According to DFT-PBE, a 2D form of ScNbPS2 (R3m, No. 160) (1L nanosheet) (remark: doubtful: it includes the strain energy of another functional's geometry) has a ΔHf of -1.25 eV atom⁻¹. Experimentally, GeBi2Te4 (R-3m) has a formation enthalpy of -0.2218 eV/atom (298 K, EMF). According to PET-OMat-S (machine-learned potential), GeBi2Te4 (R3m) (remark: doubtful: it includes the strain energy of another functional's geometry) has a ΔHf of -0.17 eV atom⁻¹. According to DFT-PBEsol, Au3In (Pmmn) has a ΔHf of -0.14 eV atom⁻¹. At the DFT-PBEsol level, Ti2Pt2AlAs (Pmn21) shows a ΔHf of -0.83 eV atom⁻¹. At the PET-OMat-S+D3(BJ) (machine-learned potential) level, Al2TeSe (R3m) shows a ΔHf of -0.43 eV atom⁻¹. In the lab, TiC (Fm-3m) shows a formation enthalpy of -183.7 kJ/mol (298 K, composition close to stoichiometric). At the PET-OMAD-S (machine-learned potential) level, B3 titanium(IV) carbide shows a ΔHf of -0.12 eV atom⁻¹. According to MACE-MPA-0 (machine-learned potential), Co2GeS2Se (P2_1, No. 4) has a ΔHf of -0.35 eV atom⁻¹. At the MACE-MPA-0 (machine-learned potential) level, Pd3PtGe2Si2 (Cm, No. 8) shows a ΔHf of -0.52 eV atom⁻¹. According to r2SCAN+D4, a 2D form of ordered InTe0.25Se0.25S0.5 (Cm, No. 8) (1L nanosheet) (remark: doubtful: it includes the strain energy of another functional's geometry) has a ΔHf of -0.59 eV atom⁻¹. According to PET-OMAD-S (machine-learned potential), ZrSc3B2C4 (Amm2, No. 38) has a ΔHf of -0.66 eV atom⁻¹. At the PET-OMat-S (machine-learned potential) level, ordered AlP0.2Sb0.6As0.2 (Cm, No. 8) shows a ΔHf of -0.28 eV atom⁻¹. At the PET-MAD-S 1.6 (machine-learned potential) level, a 2D form of LuNbSe6 (Pm, No. 6) (1L nanosheet) (remark: doubtful: it includes the strain energy of another functional's geometry) shows a ΔHf of -0.94 eV atom⁻¹. According to DFT-PBEsol, PdPt3Ge2Si2 (Pm, No. 6) has a ΔHf of -0.61 eV atom⁻¹. According to DFT-PBEsol, PbSn3O8 (Cmmm, No. 65) has a ΔHf of -1.55 eV atom⁻¹. According to SevenNet-l3i5 (machine-learned potential), CuSnO2 (P4mm, No. 99) (remark: doubtful: it includes the strain energy of another functional's geometry) has a ΔHf of -0.85 eV atom⁻¹. At the DFT-r2SCAN level, sodium bismuth disulfide (R-3m, No. 166) (remark: doubtful: it includes the strain energy of another functional's geometry) shows a ΔHf of -0.89 eV atom⁻¹. According to DFT-PBEsol, InGaN2 (Pm) (remark: doubtful: it includes the strain energy of another functional's geometry) has a ΔHf of -0.22 eV atom⁻¹. At the PET-OMAD-S (machine-learned potential) level, a 2D form of ordered YCI0.5Br0.5 shows a ΔHf of -1.09 eV atom⁻¹. Measurements on Pt0.5Ni0.5 (alloy, Fm-3m) find a formation enthalpy of -9.264 kJ/mol, or -0.09601 eV/atom (298 K, solid solution, from solid Pt and Ni). According to DFT-PBEsol, L10 NiPt (P4/mmm) has a ΔHf of -0.09 eV atom⁻¹. According to PET-MAD-S 1.6 (machine-learned potential), Be6TeS5 (Cm, No. 8) has a ΔHf of -1.07 eV atom⁻¹. According to MACE-MPA-0+D3(BJ) (machine-learned potential), YSc2N3 (Immm, No. 71) has a ΔHf of -1.99 eV atom⁻¹. In the lab, MgTiO3 (trigonal, R-3) shows a formation enthalpy of -1572.6 kJ/mol, or -3.2598 eV/atom (298 K). At the SevenNet-0 (machine-learned potential) level, magnesium titanium trioxide (R32, No. 155) shows a ΔHf of -2.96 eV atom⁻¹. At the DFT (LDA) level, Ta2VN3 (P-62m, No. 189) (remark: doubtful: it includes the strain energy of another functional's geometry) shows a ΔHf of -1.52 eV atom⁻¹. At the rev-vdW-DF2 level, Janus PtSSe (remark: doubtful: it includes the strain energy of another functional's geometry) shows a ΔHf of -0.41 eV atom⁻¹. Measurements on AuCu3 (Pm-3m) find a formation enthalpy of -26.8 kJ/mol (L12). At the DFT-PBE level, L12 AuCu3 (remark: doubtful: it includes the strain energy of another functional's geometry) shows a ΔHf of -0.01 eV atom⁻¹. According to PET-OMat-S (machine-learned potential), ordered LiZn0.5Cd0.5P (P-4m2, No. 115) has a ΔHf of -0.51 eV atom⁻¹. According to PBE+D3(BJ), InAlTe3 (R-3, No. 148) (remark: doubtful: it includes the strain energy of another functional's geometry) has a ΔHf of -0.28 eV atom⁻¹. As measured, CaF2 (Fm-3m) has a formation enthalpy of -290.3 kcal/mol, or -4.196 eV/atom. At the SevenNet-l3i5 (machine-learned potential) level, orthorhombic calcium difluoride shows a ΔHf of -3.92 eV atom⁻¹. According to revPBE, Zn2SO (P4/mmm) has a ΔHf of -0.71 eV atom⁻¹. Measurements on GaSb (F-43m) find a formation enthalpy of -41.9 kJ/mol. According to DFT-PBE, zinc-blende gallium(III) antimonide has a ΔHf of -0.16 eV atom⁻¹. According to PET-OMAD-S (machine-learned potential), a sheet of HfNbS4 (P2/m) (1 layer) (remark: doubtful: it includes the strain energy of another functional's geometry) has a ΔHf of -1.29 eV atom⁻¹. At the MACE-MPA-0 (machine-learned potential) level, Ni3CuAl4 (R-3m, No. 166) shows a ΔHf of -0.55 eV atom⁻¹.